Computed values

r2SCAN gives the (010) surface of URuB4 (Cmmm) (14.0 Å film) a specific surface energy of 2.91 J m⁻².
HISS gives substitutional indium on the zinc site (next to 4 S) in rhombohedral ordered Mg₀.₅Zn₀.₅S₀.₇₅Se₀.₂₅ (R3m) (1 of 8 replaced) (remark: doubtful) a calculated largest eigenvalue gap in the neighborhood of the Fermi level of 2.345 eV, a total spin moment per cell of 0.500 μB and a largest local spin magnetic moment μ_spin of 0.124 μB.
PET-OMat-S (machine-learned potential) gives FeB-type MnB a cell volume per atom of 8.4 Å³/atom. As measured, it has a volume of 8.58 Å³/atom (diffraction).
r2SCAN predicts that SrCuCo2F8 (Cmmm) (remark: doubtful: it includes the strain energy of another functional's geometry) has a formation energy per atom of -2.57 eV per atom.
mTASK predicts that substitutional lead on the silicon site (4-fold site) in hexagonal BaSi₄O₉ (P6̄c2) (1 of 8 replaced) has a calculated highest occupied to lowest unoccupied eigenvalue gap of 3.623 eV.
MACE-MPA-0 (machine-learned potential) predicts that a (010)-oriented surface of orthorhombic Y₂PdGe (Amm2) (d_slab = 11.6 Å) has a specific surface energy of 1.16 J m⁻².
optPBE-vdW predicts that monoclinic YZr₂Zn₉ (C2/m) has a DOS within ~0.4 eV of EF of 0.686 states/eV per atom.
PBEsol gives a neutral nitrogen vacancy (next to 3 Al and 1 Y) in tetragonal YGaAl₆N₈ (P4̄2m) (32 atoms/cell) (remark: doubtful: the moment doesn't fit the electron count, so bands are partly filled on this k-mesh) a total spin moment per cell of 0.852 μB and a largest local spin magnetic moment μ_spin of 0.059 μB.